Simulation summary

RbDy$_{2}$CuSeS$_{3}$ (#63)
functional: r2SCAN meta-GGA
volume: 24.0 Å³ per atom

CdScF5 (C2/c)
functional: r2SCAN meta-GGA
volume: 15.1 Å³ per atom

Ru$_{2}$Zn$_{3}$Sn$_{2}$ (#62)
functional: r2SCAN meta-GGA
volume: 16.7 Å³ per atom
expt.: volume 16.77 Å³/atom (293 K, diffraction)

Sr$_{2}$PdCmO$_{6}$ (#14)
functional: r2SCAN meta-GGA
volume: 13.9 Å³ per atom